compound  space group  case  functional  remark  result  observed
L12 NiPt3  Pm-3m  -  AM05  -  average volume per atom 14 Å^3/atom  -
Co₂B  I4/mcm  (001) plane strained biaxially by -1.5%  DFT (PBE)  -  a-axis length 4.874 Å; lattice parameter c 4.325 Å; ρ 8.318 g/cm³; ⟨d_NN⟩ 2.108 Å; min. B–1NN distance 2.108 Å; longest B bond length in the first coordination shell 2.162 Å  unstrained Co2B (C16 type, I4/mcm): a = 5.016, c = 4.221 Å; unstrained Co2B (I4/mcm): density 8100 kg/m³
GeIn2Te4  -  sheet, -1.5% biaxial strain in its plane  DFT (LDA)  -  D(E) averaged from about 0.2 eV below to about 0.2 eV above E_F 0.245 states/eV per atom  -
2H-SiC  P63mc  started as wurtzite  r²SCAN+D3(BJ)  -  total energy with respect to the P63mc structure (form 1) 4.01 meV atom⁻¹  -
CO₂  C222₁  -  PBE0@PBE  -  theoretical E_g 10.1 eV  -
HfTi4V2N7  R3m  -  SevenNet-l3i5 (machine-learned potential)  -  bulk modulus B_0 319 GPa  -
H4NF  P63mc  +1% biaxial strain in the (0001) plane  DFT (PBEsol)  -  theoretical E_g 6.5 eV  -
Ni₆Pt  R-3m  opposite spins on successive (11-20) layers  DFT (PBE)  -  average volume per atom 12 Å^3/atom  -
ReWS₂Te₂  P3m1  -  LAK  -  theoretical E_g 0.0 eV  -
Li2ThN2  P-3  at 6 GPa  mBJ  -  theoretical smallest valence-to-conduction band gap at the same k-point 3.212 eV  -
body-centered tetragonal ZnO  -  -  PBEsol+D3(BJ)  -  average volume per atom 12 Å^3/atom  ZnO (P63mc): volume 11.90 Å³/atom (293 K, diffraction)
Ge₄SSeTe₂  -  two-dimensional (2D) nanosheet, strained +0.8% along both in-plane axes  vdW-DF-cx  -  conduction band minimum below the vacuum level 3.7 eV  -
NaLiFe2P2  P4mm  -0.5% biaxial strain in the (001) plane  DFT (PBEsol)  -  average volume per atom 15 Å^3/atom  -
NaSi  C2/c  -  DFT (PBEsol)  -  E_f 0.0 eV per atom  -
LuTaS2Se2  -  sheet  WC  -  D(E) averaged from about 0.2 eV below to about 0.2 eV above E_F 0.139 states/eV per atom  -
TiHfO₄  P2/c  -  PET-OMat-S+D3(BJ) (machine-learned potential)  -  average volume per atom 10 Å^3/atom  -
GaB₂N₂P  P3m1  at the lattice parameters of AlB₂N₂P  DFT (r2SCAN)  -  Θ_D (elastic) 871.0 K  -
B2 TiRu  Pm-3m  -  DFT (r2SCAN)  -  D(E) averaged from about 0.2 eV below to about 0.2 eV above E_F 0.225 states/eV per atom; avg. Fermi velocity v_F 7.562 10⁵ m/s; polycrystalline shear modulus in the Voigt-Reuss-Hill approximation 118.5 GPa; VRH Young's modulus 304.3 GPa; elastic constant C11 460.6 GPa; elastic constant C12 122.3 GPa  -
CSi7  Cm  +1.5% biaxial strain in the (001) plane, other dimensions held  Tersoff (force field)  -  strain energy 5.949 meV atom⁻¹; average in-plane stress (tensile positive) 3.614 GPa  -
Li14MnCoO9  P3  -  PBE+U  -  a-axis length 5.831 Å; lattice parameter c 8.056 Å  -
GaBAs2  P-4m2  -  DFT (r2SCAN)  -  ρ 5.322 g/cm³; ⟨d_NN⟩ 2.217 Å; a-axis length 3.660 Å; lattice parameter c 5.366 Å; average of the 4 shortest interatomic distances from the As site 2.274 Å  -
Al₂Cu₂Co  R3m  (0001) plane strained biaxially by +2%  DFT (PBE)  -  average volume per atom 14 Å^3/atom  -
CrKRb₂F₆  Fm-3m  -  DFT (PBE)  -  net spin moment 0.3 μ_B/atom  -
BAlP2  R3m  -  PW91  -  theoretical smallest valence-to-conduction band gap at the same k-point 1.487 eV  -
Zr₂ThO₆  C2/m  -  DFT (PBEsol)  -  theoretical smallest valence-to-conduction band gap at the same k-point 4.627 eV  -
BiInCs₂F₆  Fm-3m  -  DFT (PBEsol)  -  ρ 5.218 g/cm³; ⟨d_NN⟩ 2.520 Å; a-axis length 9.639 Å; average of the 6 shortest interatomic distances from the In site 2.561 Å  -
CaK₂C₂O₆  R-3m  (0001) plane strained biaxially by -0.5%  DFT (LDA)  -  average volume per atom 13 Å^3/atom  unstrained CaK2C2O6 (R-3m): volume 13.83 Å³/atom (diffraction)
antifluorite Rb₂O  Fm-3m  -  GW (G₀W₀@PBE)  -  theoretical smallest valence-to-conduction band gap at the same k-point 3.366 eV  -
Fe2PdCu  P3m1  -  DFT (PBEsol)  -  ρ 9.439 g/cm³; ⟨d_NN⟩ 2.560 Å; a-axis length 2.593 Å; lattice parameter c 8.510 Å; average of the 12 shortest interatomic distances from the Cu site 2.597 Å  -
SnMgH₃  Cmcm  under 8 GPa  SevenNet-l3i5 (machine-learned potential)  doubtful: it relaxed to a cell whose proportions differ from the given one's by over 8%  average volume per atom 11 Å^3/atom  -
Cd₃BN₃  P4/mmm  -  WC  -  average volume per atom 13 Å^3/atom  -
TaVCSi  R3m  uniaxially strained by -1% along [0001]  DFT (PBE)  -  average volume per atom 13 Å^3/atom  -